[r2SCAN+rVV10] Zr2Co2Zn (space group Immm, #71): shear modulus μ = 50 GPa, elastic modulus = 135 GPa
[HSE06+D3] LiP5 (space group Pna21): net spin moment = 0.00 Bohr magnetons per atom
[r²SCAN] BaMg3GeN4 (space group Cm), (100) surface (remark: may be polar): surface energy per unit area = 1.10 J/m^2
[r²SCAN] Li2Cu3 (space group I4/mmm, #139): theoretical density = 5.53 g/cc, ΔE vs. competing phases = 70 meV/atom, crystal binding energy relative to isolated atoms = 2.94 eV per atom, electronic DOS g(E_F) = 0.29 per eV per atom
[r2SCAN+rVV10] Pb7SnTe8 (space group Fm-3m, #225): net spin moment = 0.00 Bohr magnetons per atom
[r2SCAN+rVV10] CaCd2ZnSe4 (space group I-42m): theoretical density = 4.77 g/cc, ΔE vs. competing phases = 110 meV/atom, crystal binding energy relative to isolated atoms = 3.22 eV per atom
[r²SCAN] TiPt (space group P-3m1): net spin moment = 0.00 Bohr magnetons per atom
[r²SCAN] Rb3PtO4 (space group I4/mmm), (001) surface (remark: may be polar): surface energy per unit area = 0.54 J/m^2
[Boltzmann equation in PET-MAD, on a structure that the potential relaxed and DFT didn't] magnesium metaborate (space group C2/c, #15), temperature: 300: proportion of lattice thermal conductivity due to interband phonon tunnelling at 300 K (Boltzmann transport, machine-learned interatomic potential) = 3.00 %, fractional four-phonon scattering rate Γ_4/Γ_tot of heat-carrying phonons at 300 K from the Boltzmann transport equation (BTE) using an ML interatomic potential = 8.0 %, MFP below which phonons contribute 50% of κ_lat at 300 K (ML potential, BTE) = 24.8 nm, lattice thermal conductivity along the a axis at 300 K from the Boltzmann transport equation with a machine learning interatomic potential = 13.48 W m-1 K-1, κ_lat along the b axis at 300 K from the phonon Boltzmann equation with a machine-learned potential = 16.79 W m-1 K-1, lattice thermal conductivity κ_L in the c direction at 300 K from the phonon BTE with a machine learning interatomic potential = 26.28 W m-1 K-1
[r2SCAN+rVV10] Sc2GeTe (space group R-3m): calculated E_gap = 0.00 eV
[HSE] Zn2GeTe4 (space group I-4): atomic volume = 30.4 Å³ per atom
[r2SCAN+rVV10] HfGeTe4 (space group Cmc21): atomic volume = 29.7 Å³ per atom [measured: volume = 29.03 Å³/atom (290 K, diffraction)]
[strained cells' levels (r2SCAN, without spin-orbit coupling)] Mg4ZnSe5 (space group R3m): conduction-band deformation potential = 3.2 eV
[GGA-PBEsol] FeCoAl2 (space group P4/mmm): theoretical density = 6.17 g/cc, ΔE vs. competing phases = 0 meV/atom, electronic DOS g(E_F) = 0.75 per eV per atom
[DD-r2SCANH with spin-orbit coupling] NaSrZrSbO6 (space group F-43m, #216): difference between the lowest direct and fundamental band gaps (E_dir − E_g) in DD-r2SCANH = 0.05 eV
[phonons at Γ and the response to a field (r2SCAN)] Bi2PdO4 (space group P4/ncc, #130): total (electronic + ionic) dielectric constant passed to AMSET = 18.9, effective polar-optical-phonon (POP) energy = 37 meV
[G0W0@r2SCAN] Ag3In2 (space group P-3m1): G0W0 electron lifetime at 2 eV = 13.7 fs, single-shot GW inelastic MFP of excited electrons at 2 eV = 14.7 nm, single-shot GW inelastic MFP of excited electrons at 5 eV = 4.0 nm, G0W0 quasiparticle lifetime of holes 2 eV below the Fermi level = 13.8 fs, hole IMFP at 2 eV (G0W0) = 14.0 nm
[r2SCAN+rVV10] Ti3Cu2O (100) (space group P4_132, #213): surface energy per unit area = 2.34 J/m^2
[r²SCAN] Y3Ge4 (010) (space group Cmcm, #63): workfunction = 3.19 eV
[HSE] AgHg2InS4 (space group Cm, #8): bulk modulus calculated with the HSE06 hybrid functional = 55 GPa, shear modulus (HSE06) = 17 GPa, HSE06 Young's modulus = 47 GPa
[r²SCAN] Mn2Fe5Al (space group R-3m), (10-17) surface: workfunction = 3.74 eV
[r²SCAN] V3Re (space group Fm-3m, #225) (remark: the magnetic order is undecided): net spin moment = 0.04 Bohr magnetons per atom
[r²SCAN] Y2CSe (space group R-3m) (remark: without scattering by electrons): lattice thermal conductivity κ_a at 300 K from r2SCAN BTE calculations = 9.49 W m-1 K-1, κ_L along b at 300 K (r2SCAN, phonon BTE) = 9.49 W m-1 K-1, κ_L along c at 300 K (r2SCAN-BTE) = 9.80 W m-1 K-1, average lattice thermal conductivity κ_L at 300 K without isotope scattering (Boltzmann transport equation, r2SCAN) = 9.97 W m-1 K-1, largest eigenvalue of κ_lat (r2SCAN, phonon BTE, T = 300 K) = 9.80 W m-1 K-1
[r²SCAN] SrIrIn4 (011) (space group Pmma, #51): workfunction = 2.90 eV